Simulation summary

## Al3Y4Li [Im-3m, #229]
r2SCAN results
computed band gap: 0.00 eV

## MgCa2BaSi2O8 [P-3, #147]
a fit to the RPA's screening (on r2SCAN's bands) results
inverse range of the screening: 1.44 Å⁻¹

## Mg3Se2S [Cc, #9], temperature: 300
HSE06 results
lattice thermal conductivity in its best direction at 300 K by the Boltzmann equation in HSE06: 13.54 W/(m K)
mean lattice thermal conductivity with one isotope of each element at 300 K by the Boltzmann equation in HSE06: 12.88 W/(m K)
share of the heat-carrying phonons' scattering that is by four-phonon collisions at 300 K by the Boltzmann equation in HSE06: 9.5 %
free path beyond which half of the heat is carried at 300 K by the Boltzmann equation in HSE06: 134.7 nm
lattice thermal conductivity along a at 300 K by the Boltzmann equation in HSE06: 13.18 W/(m K)
lattice thermal conductivity along b at 300 K by the Boltzmann equation in HSE06: 11.07 W/(m K)

## Ruddlesden-Popper PbBa2O4
HSE06 results
computed least direct gap: 3.11 eV

## Sc2YTe4 [C2/m, #12]
r2SCAN+rVV10 results
density: 5.38 g/cm³
energy above competing phases: 27 meV/atom
cohesive energy: 4.76 eV/atom
states at Fermi level: 0.51 per eV per atom

## L21 Ni2MgSb
PBEsol results
shear modulus: 47 GPa
Young's modulus: 125 GPa

## Ti2Li2O5 [Ccc2, #37]
HSE06 results
lattice thermal conductivity in its best direction at 300 K by the Boltzmann equation in HSE06: 6.45 W/(m K)

## LN-type TiZnO3 (01-15) surface
r2SCAN results
surface energy: 1.22 J/m2

## Ga2Rb3As2 [Immm, #71]
vdW-DF-cx results
volume: 31.7 Å³/atom

## W2ZnCuO8 [P1, #1]
r2SCAN+U results
volume: 11.0 Å³/atom

## SnO2 [I-42d, #122]
HSE06 results
computed least direct gap: 4.01 eV
experimental value: SnO2 (P42/mnm): band gap = 3.6 eV (300 K, optical)

## TlPd6Nb [P4/mmm, #123]
r2SCAN results
volume: 15.9 Å³/atom

## La4Ce7O20 [P-1], (1-20) surface
r2SCAN results
surface energy: 0.76 J/m2

## AlZnPS [Pmn21, #31]
HSE06 results
magnetic moment: 0.00 μB/atom

## TaNbCu2Al2 [Amm2]
r2SCAN results
bulk modulus: 177 GPa

## Sc2YS3 [P-3m1, #164], temperature: 300
self-consistent phonons (a learned potential corrected by r2SCAN, on DFT's structure as the potential relaxed it when warm) results
lowest static frequency in the superlattice at 300 K by SCPH in a potential corrected to r2SCAN: 69 cm⁻¹
static frequency of the softest mode that doubles the cell at 300 K by SCPH in a potential corrected to r2SCAN: 69 cm⁻¹
static frequency of the lowest optical mode at Γ at 300 K by SCPH in a potential corrected to r2SCAN: 128 cm⁻¹
anharmonicity σ, with zero-point motion, at 300 K by SCPH in a potential corrected to r2SCAN: 0.24
volume at 300 K by SCPH in a potential corrected to r2SCAN: 19.04 Å³ per atom
vibrational free energy at 300 K by SCPH in a potential corrected to r2SCAN: -1.2 meV per atom

## Tb4TeS3 [P63/mmc, #194]
r2SCAN+rVV10 results
volume: 22.8 Å³/atom

## C36 Ni2Mg [P63/mmc, #194]
r2SCAN+rVV10, from the Fermi surface results
mean plasma frequency: 3.43 eV

## Mo2Ca3O7 [Cc, #9], temperature: 300, mass of: Ca, mass: 87.6
Boltzmann equation in r2SCAN+U, with Ca's mass set to 87.6 results
mean width of the phonons, as a share of their frequency, at 300 K by the Boltzmann equation in r2SCAN+U, with one element's mass changed: 2.23 %
share of the lattice thermal conductivity that is tunnelling between modes at 300 K by the Boltzmann equation in r2SCAN+U, with one element's mass changed: 11.74 %
share of the heat-carrying phonons' scattering that is by four-phonon collisions at 300 K by the Boltzmann equation in r2SCAN+U, with one element's mass changed: 5.0 %
free path beyond which half of the heat is carried at 300 K by the Boltzmann equation in r2SCAN+U, with one element's mass changed: 61.4 nm

## Tm2Te3 [Fddd, #70]
r2SCAN+rVV10 with the gap of HSE06, with independent particles results
film's extinction coefficient k at 193 nm: 2.02
film's refractive index n at 193 nm: 2.02

## OsMoV2 [Fm-3m, #225]
r2SCAN results
formation energy: -0.37 eV/atom

## Sr2SbCl (105) surface [I41/amd, #141]
r2SCAN results
surface energy: 0.42 J/m2

## MgZnS2 [P-4m2]
an independent-particle absorption spectrum (r2SCAN, shifted to HSE06's gap) results
computed height of the onset of absorption above the band gap: 0.02 eV
birefringence at 589 nm: 0.015
refractive index at 589 nm: 2.19

## GaZnAg2 [Imm2, #44]
r2SCAN, with independent particles results
film's extinction coefficient k at 193 nm: 1.57
film's refractive index n at 193 nm: 0.87